Bi2O2Se [I4/mmm] (+1.5% uniaxial strain along [100]) was studied in OFR2, where its directionally averaged hole effective mass (harmonic mean) equals 0.515 m_0. As measured, unstrained Bi2O2Se (I4/mmm) has a hole mass of 2.41 m_e (single crystal, longitudinal, ARPES). tetragonal Ta2Ag9Ni [P4/mmm, tetragonal] was studied in DFT (PBEsol), where its lowest zone-centre optic mode frequency (negative when imaginary) equals 45.13 cm⁻¹. orthorhombic V2Ni3 [Cmcm, orthorhombic] was studied in DFT (r2SCAN), where its unit-cell parameter a equals 12.74 angstrom, its length of lattice vector b equals 4.383 angstrom, its c lattice constant equals 4.117 angstrom, its density ρ equals 8.032 g cm⁻³ and its mean nearest-neighbour (NN) spacing equals 2.445 angstrom. rhombohedral Ru2CoAl4 [R-3m, rhombohedral] was studied in MACE-MPA-0 (machine-learned potential), where its bulk elastic modulus equals 159 GPa. Within PET-OMAD-S (machine-learned potential), orthorhombic Zr3Sn3Ta2N2 [Fmmm, orthorhombic] is found to have a lowest zone-centre optic mode frequency (negative when imaginary) of -66.28 cm⁻¹. Within hybrid DFT (HSE06), orthorhombic LiAgAl2Sn2Se8 [Imm2, orthorhombic] is found to have a calculated direct band gap of 0.953 eV. Within PET-OMAD-S (machine-learned potential), orthorhombic ZrSnSi6C4Ge4 [Amm2, orthorhombic] is found to have a lowest zone-centre optic mode frequency (negative when imaginary) of -44.65 cm⁻¹. Au3Cu7 [C2/m] was studied in PET-OMAD-S (machine-learned potential), where its enthalpy of formation equals -0.04 eV/atom. monoclinic Li4CdN2 [C2/m, monoclinic] (ε_biax = +2.4% in the (0001) plane) was studied in PBE0-1/3 (remark: doubtful), where its extinction coefficient κ (λ = 589 nm) equals 0.000. Within GFN1-xTB (tight binding), trigonal GeSi5 [P3m1, trigonal] (uniaxially strained by +1.2% along [11-20]) is found to have a volume of 22.5 Å^3/atom. Within WC, monoclinic Na2CdPbO4 [P2/m, monoclinic] is found to have an enthalpy of formation of -1.44 eV/atom. tetragonal ZrCoGa5 [P4/mmm, tetragonal] was studied in mBEEF, where its calculated energy band gap equals 0.00 eV.